With MS-PBEl, we obtain for monoclinic ZrSnS4 in C2/m, #12 (remark: doubtful: it includes the strain energy of another functional's geometry) an E_form of -0.89 eV per atom. With rVV10, we obtain for rhombohedral HfZrVS6 in R3, #146 an E_form of -1.40 eV per atom. With PET-OMat-S (machine-learned potential), we obtain for tetragonal Cu9ZnGa2 in P4/mmm, #123 an E_form of -0.09 eV per atom. Calculations on Bi2Se3 in P-3m1 with HSE06+D3(BJ) yield an E_form of -0.41 eV per atom. Measurements on Bi2Se3 (R-3m) find a formation enthalpy of -33.45 kcal/mol, or -0.2901 eV/atom (298 K, thermochemical measurement). With rev-vdW-DF2, we obtain for trigonal HfZrNi4 in P-3m1, #164 (remark: doubtful: it includes the strain energy of another functional's geometry) an E_form of -0.46 eV per atom. Calculations on rhombohedral BTl3Al3Sb7 in R3m, #160 with MS0 (remark: doubtful: it includes the strain energy of another functional's geometry) yield an E_form of 0.10 eV per atom. Calculations on tetragonal CaAg2SnTe4 in I-42m, #121 with r2SCAN meta-GGA yield an E_form of -0.53 eV per atom. Calculations on cubic CaTiO3 in Pm-3m with revTPSS (remark: doubtful: it includes the strain energy of another functional's geometry) yield an E_form of -3.13 eV per atom. When CaTiO3 (Pnma) is measured, the formation enthalpy is -1661 kJ/mol (298 K, Kubaschewski's thermochemical tables).